* SbScSe2Te in R3m: DFT-LDA average volume per atom 25.7 A^3/atom
* AlGa2PAs2 in Imm2: PET-OMAD-S (machine-learned potential) lowest optical phonon frequency at Γ (imaginary shown as negative) 71.90 cm-1
* stishovite (SiO2) in P42/mnm, +3.6% shear strain between [001] and [100]: GGA-PBE lowest optical phonon frequency at Γ (imaginary shown as negative) 222.0 cm-1, ε_∞ (isotropic average) 3.472 [experiment: unstrained SiO2 (amorphous): electronic permittivity = 2.25]
* wurtzite CdTe in No. 186, -0.5% biaxial strain in the (0001) plane: SevenNet-0 (machine-learned potential) average volume per atom 36.2 A^3/atom [experiment: unstrained CdTe (F-43m): volume = 34.01 Å³/atom (diffraction)]